DFT results

- AuScHg2 in Fm-3m: PBE lowest zone-center optical phonon frequency (negative if imaginary) 75.21 cm⁻¹
- CuSn3O4 in P4mm, +2% biaxial strain in the (001) plane: r2SCAN+rVV10 atomic volume 16.6 Å^3/atom
- BiCl in C2/m: PET-OMAD-S+D3(BJ) (machine-learned potential) (remark: doubtful: it relaxed to a cell whose proportions differ from the given one's by over 8%; without LO-TO splitting) highest-frequency Γ mode without LO–TO splitting 237 cm⁻¹
- VRh2Sn in I4/mmm: PBEsol atomic volume 14.8 Å^3/atom [lab value: volume = 15.04 Å³/atom (diffraction)]